VZrS4, sheet by DFT-LDA => net magnetization 0.11 μ_B/atom
Ni2Pd3VSiGe2 (space group Pm, no. 6), (001) in-plane biaxial strain of -1.2% by revPBE => net magnetization 0.19 μ_B/atom
Bi2SeTe2, sheet, uniaxially strained in-plane by +2%, normal to a shortest lattice vector by DFT (PBE) (remark: doubtful) => valence band maximum below the vacuum level 5.95 eV
AlIn5P4As2 (space group P3m1, no. 156), (0001) in-plane biaxial strain of -3% by MACE-MPA-0 (machine-learned potential) => mean atomic volume 25.4 Å^3/atom
Mg3S2Se (space group P3m1) by DFT (PBEsol) => formation energy per atom -1.34 eV atom⁻¹
PbCdSSe (space group R3m, no. 160) by DFT (PBEsol) => electron effective mass m* 0.21 m_e
GaIn2Sc2N5 (space group R3m, no. 160) by PET-OMat-S (machine-learned potential) => K0 180 GPa
HgCu3C (space group Pm-3m, no. 221), (001) in-plane biaxial strain of +1.2% by DFT (PBE) => strain energy Es 2.533 meV atom⁻¹, mean in-plane stress (negative in compression) 2.651 GPa
1T-HfSe2 (space group P-3m1), +1% biaxial strain in the (0001) plane by PET-OMat-S+D3(BJ) (machine-learned potential) (remark: without LO-TO splitting) => highest Γ-point phonon frequency 216 cm-1
Cu2Ir2MoW3 (space group Pm, no. 6), (010) in-plane biaxial strain of -1.5% by DFT (PBEsol) => mean atomic volume 13.9 Å^3/atom
SnHgSTe (space group Pmm2) by SCAN (remark: doubtful: it includes the strain energy of another functional's geometry) => formation energy per atom -0.15 eV atom⁻¹
ZrHfSr2O6 (space group I4/m, no. 87) by r2SCAN meta-GGA (remark: doubtful: it includes the strain energy of another functional's geometry) => formation energy per atom -3.69 eV atom⁻¹
ZrHfSiO6 (space group P2) by PET-MAD-S 1.6 (machine-learned potential) => mean atomic volume 20.6 Å^3/atom
Ni2PdPt3Co2 (space group Pmm2, no. 25), (100) in-plane biaxial strain of -2% by optB88-vdW => density of electronic states g(E) within roughly 0.2 eV on either side of the Fermi level 1.492 states/eV per atom, spin polarization near the Fermi level -66.76 %, highest spin moment of any atom 1.852 μ_B
AlB3N4 (space group Imm2, no. 44) by HSE06@PBE => calculated smallest direct gap 4.432 eV
CdB4Sn (space group Pmmm, no. 47) by r2SCAN meta-GGA (remark: doubtful) => b 4.101 Å
NiAs-type MnSb, (0001) plane strained biaxially by +2%, remaining dimensions unchanged by DFT (PBE) (remark: doubtful) => strain energy Es 6.218 meV atom⁻¹
InAs, (110) plane strained biaxially by +2.25%, remaining dimensions unchanged by DFT (PBEsol) => calculated band-gap energy 0.00 eV [expt.: unstrained InAs (cubic, F-43m): band gap = 0.36 eV (300 K)]
high quartz (SiO2), (0001) in-plane biaxial strain of +4.5% by non-SCC DFTB (tight binding) => mean atomic volume 13.4 Å^3/atom [expt.: unstrained SiO2 (P6222): volume = 13.23 Å³/atom (diffraction)]
Ti2PbSrS6 (space group P4/mmm, no. 123), under 1 GPa by DFT-LDA => density of electronic states g(E) within roughly 0.2 eV on either side of the Fermi level 0.301 states/eV per atom
Mo2NbTi (space group Imm2, no. 44), (001) in-plane biaxial strain of -2.25% by DFT (PBE) => unit-cell edge length a 3.120 Å, b 4.373 Å, unit cell dimension c 9.413 Å, calculated density 8.602 g/cm³, mean NN distance 2.689 Å, min. Ti–1NN distance 2.688 Å
TaMoCo6 (space group P4/mmm) by DFT (PBEsol) (remark: doubtful: it includes the strain energy of another functional's geometry) => formation energy per atom -0.15 eV atom⁻¹
Sn2SSe, sheet, uniaxial strain of +2.4% parallel to the shortest primitive vector by rev-vdW-DF2 => strain energy Es 2.607 meV atom⁻¹, σ2D (uniaxial, tensile positive) 0.807 N/m
MnCu3KS4 (space group P-43m, no. 215) by MACE-MPA-0 (machine-learned potential) => single-crystal elastic constant C11 53.01 GPa, single-crystal elastic constant C12 35.70 GPa, single-crystal elastic constant C44 -24.26 GPa
Ni5Fe4HoSi4 (space group I4/mcm, no. 140) by DFT (PBE) => formation energy per atom -0.52 eV atom⁻¹
Al2TeSe, sheet by DFT (PBE) (remark: doubtful) => electron affinity (EA) 3.44 eV
MnLi6Cl8 (space group Fm-3m, no. 225) by PET-OMat-S (machine-learned potential) => lowest zone-centre optic mode frequency (negative when imaginary) 97.00 cm-1
NbTaSe2Te2 (space group P3m1, no. 156) by DFT (PBE) (remark: doubtful: it includes the strain energy of another functional's geometry) => formation energy per atom -0.60 eV atom⁻¹
SnCuCaO4 (space group I4mm, no. 107) by DFT (PBE) => density of electronic states g(E) within roughly 0.2 eV on either side of the Fermi level 0.120 states/eV per atom
TiLaO2S (space group P4/mmm, no. 123), under 12 GPa by DFT (PBE) => unit-cell edge length a 3.920 Å, unit cell dimension c 4.618 Å, calculated density 5.870 g/cm³, mean NN distance 2.192 Å, min. Ti–1NN distance 1.960 Å, first-shell Ti bond distance (max.) 1.960 Å
GaB3P4 (space group P-43m, no. 215) by PBE+SOC => calculated band-gap energy 0.41 eV
ZnMgO2 (space group P3m1, no. 156), (0001) in-plane biaxial strain of +0.5% by DFT (PBEsol) => unit-cell edge length a 3.284 Å, unit cell dimension c 5.100 Å, calculated density 4.243 g/cm³, mean NN distance 1.977 Å, min. Mg–1NN distance 1.969 Å, first-shell Mg bond distance (max.) 1.992 Å